First-principles data

With PBE0, we obtain for NaBiZrTiO6 in Cm, no. 8 a calculated lowest direct bandgap of 5.145 eV.
With GGA-PBEsol, we obtain for MnCuSb in F-43m, no. 216 (in the MnPtSb lattice) a mean nearest-neighbour distance of 2.660 Å and an avg. NN distance at the Cu site (8 neighbors) of 2.660 Å.
Calculations on GaAl2B2N5 in R3m, no. 160 (R3m-type order, 25% pairs of dissimilar atoms) with HSEsol yield a calculated energy band gap of 3.89 eV.
With r2SCAN+SOC, we obtain for LiAuTe in P6_3/mmc, no. 194 a calculated energy band gap of 0.00 eV.
With PET-OMAD-S+D3(BJ) (machine-learned potential), we obtain for SnO in Pmn21 (+2% uniaxial strain along [001], other dimensions held) (remark: doubtful: it relaxed to a cell whose proportions differ from the given one's by over 8%) an E(ε) − E(0) of 0.803 meV atom⁻¹ and a σ_uniaxial (tensile > 0) of 0.738 GPa.
Calculations on Nb3V3S8 in Pm (-1.2% biaxial strain in the (100) plane) with WC yield an electronic density of states near the Fermi level (within about 0.4 eV) of 0.467 states/eV per atom.
As measured, Si (diamond, Fd-3m) has a bulk modulus of 98 GPa. Calculations on hexagonal diamond Si in P63/mmc with GFN1-xTB (tight binding) yield a bulk elastic modulus of 83 GPa.
With GGA-PBEsol, we obtain for MnTi2HfO6 in R3, no. 146 (remark: doubtful) a calculated energy band gap of 0.00 eV.
Experiment gives BaFBr (P4/nmm) a = 4.508 Å and a density of 4.96 g/cm³ (tetragonal). Calculations on matlockite-type BaFBr in P4/nmm with GGA-PBE yield an a-axis lattice constant of 4.538 Å, a lattice constant c of 7.591 Å, a crystallographic density Dx of 5.019 g/cm³ and a mean nearest-neighbour distance of 2.939 Å.
With GGA-PBE, we obtain for ordered In0.8Ga0.2Sb in R3m, no. 160 (-0.5% axial strain in the [11-20] direction) an a-axis lattice constant of 4.636 Å, a lattice constant c of 56.83 Å, a crystallographic density Dx of 5.376 g/cm³, a mean nearest-neighbour distance of 2.814 Å, a smallest first-neighbour distance of gallium of 2.702 Å and a d_max from Ga to its first coordination shell of 2.793 Å.
With GGA-PBEsol, we obtain for B6N3AsP2 in Cm (+2% biaxial strain in the (001) plane) an a-axis lattice constant of 15.50 Å, a lattice parameter b of 2.952 Å, a lattice constant c of 4.805 Å, a crystallographic density Dx of 3.681 g/cm³, a mean nearest-neighbour distance of 1.697 Å and a smallest first-neighbour distance of boron of 1.573 Å.
With GGA-PBEsol, we obtain for SeO2 in P41212 (remark: doubtful) an electron effective mass m* of 1.21 m_0.